Simulation summary

HgGeSe [Pmn21, no. 31] by GGA-PBEsol -> volume 24.7 Å³/atom
COSe [R3m, no. 160] by MACE-MPA-0+D3(BJ) (machine-learned potential) -> volume 25.3 Å³/atom
SbAlPAs [R3m] by r2SCAN meta-GGA -> density of states within about 0.2 eV of the Fermi level 0.316 states/eV per atom, mean Fermi velocity 10.01 10⁵ m/s
TiRuSb2O8 [Amm2, no. 38], lattice fixed to that of TiRuBi2O8 by GGA-PBEsol -> density of states within about 0.4 eV of the Fermi level 0.394 states/eV per atom
Ti5Te4 [I4/m, no. 87], uniaxial strain ∥ [110]: -3%, transverse dimensions constant by PET-MAD-S 1.6 (machine-learned potential) -> energy relative to the unstrained cell 8.094 meV/atom, uniaxial stress, positive in tension -3.983 GPa
HgZr2Mo [P4/mmm, no. 123] by PET-OMat-S (machine-learned potential) -> shear modulus (Hill average) 28.85 GPa, Young's modulus (Hill average) 79.17 GPa, elastic constant C11 181.6 GPa, elastic constant C12 82.51 GPa, elastic constant C13 86.16 GPa, elastic constant C33 102.2 GPa
CdZn3O4 [P-4m2, no. 115] by r²SCAN-L -> electron effective mass 0.09 m_e
C4Cl6Ge2O4Ru [P21/c, no. 14] by r²SCAN+D3(BJ) (remark: doubtful) -> electron effective mass 4.50 m_e
D0a TaNi3 by GGA-PBEsol -> volume 11.9 Å³/atom [experiment: volume = 12.22 Å³/atom (diffraction)]
LaAlS3 [R-3c, no. 167], uniaxial strain ∥ [1-100]: +3%, transverse dimensions constant by GGA-PBEsol -> energy relative to the unstrained cell 7.008 meV/atom, uniaxial stress, positive in tension 3.613 GPa
Rh2Pd7 [Fmmm, no. 69] by HISS -> density of states within about 0.2 eV of the Fermi level 0.410 states/eV per atom, spin polarisation near the Fermi level -65.34 %, largest spin moment on one atom 1.673 μB
YCu2O4 [I41/a, no. 88], (001) biaxial strain, ε∥ = +3%, ε⊥ = 0 by GGA-PBEsol (remark: doubtful: the average over energy may be far from the value at the Fermi level itself, and can even change the other way) -> density of states within about 0.4 eV of the Fermi level 0.402 states/eV per atom